When Bi1 Sb1 Te3 (#160) is calculated with PBE+D3(BJ), the volume is 32.5 Å³ per atom.
We ran r2SCAN meta-GGA on Hf1 O8 Ti1 Zr2 (#71) and found that its volume is 12.2 Å³ per atom.
When Mo1 Nb1 Se2 Te2 (#6) is calculated with PBE+D3(BJ), the volume is 22.9 Å³ per atom.
We ran PET-OMat-S (machine-learned potential) on N2 W1 Zr1 (#123) and found that its volume is 11.2 Å³ per atom.
When Ni (nickel) ((111) in-plane biaxial strain of +2.4%) is calculated with EAM (force field), the volume is 11.3 Å³ per atom. When unstrained Ni (Fm-3m) is measured, the volume is 10.94 Å³/atom (diffraction).
When C1 Hf1 N1 Ti1 (#123) is calculated with PET-OMat-S (machine-learned potential), the volume is 11.2 Å³ per atom.
When Co2 Ni1 Si6 (#164) (under 4 GPa) is calculated with MACE-MPA-0 (machine-learned potential), the volume is 12.8 Å³ per atom.
When Co1 Fe1 Ni1 (#44) is calculated with PET-OMat-S (machine-learned potential), the volume is 11.1 Å³ per atom.
When InTe (indium monotelluride) (#225) is calculated with DFT (PBEsol), the volume is 28.9 Å³ per atom. When it is measured, the volume is 29.22 Å³/atom (diffraction).
We ran AM05 on Mg1 O2 Zn1 (#166) and found that its volume is 9.6 Å³ per atom.
We ran revPBE on wurtzite AlAs (P63mc) and found that its volume is 24.1 Å³ per atom. Experiment gives AlAs (F-43m) a volume of 22.67 Å³/atom (diffraction).
When Pt3 Se5 Te1 (#156) is calculated with r2SCAN+D3(BJ), the volume is 21.4 Å³ per atom.
When ZrTiSi2O8 (P321) (P321 order with 100% unlike pairs) is calculated with MACE-MPA-0 (machine-learned potential), the volume is 19.9 Å³ per atom.
When Si4 Ta1 Ti3 (#47) ((001) in-plane biaxial strain of -0.8%) is calculated with DFT (PBE), the volume is 14.9 Å³ per atom.
We ran r2SCAN meta-GGA on B1 C1 Zr2 (#123) and found that its volume is 13.9 Å³ per atom.
When Fe1 Ni2 O3 (#164) ((10$\bar{1}$0) in-plane biaxial strain of +0.8%) is calculated with DFT (PBEsol) (remark: not the ground state), the volume is 9.1 Å³ per atom.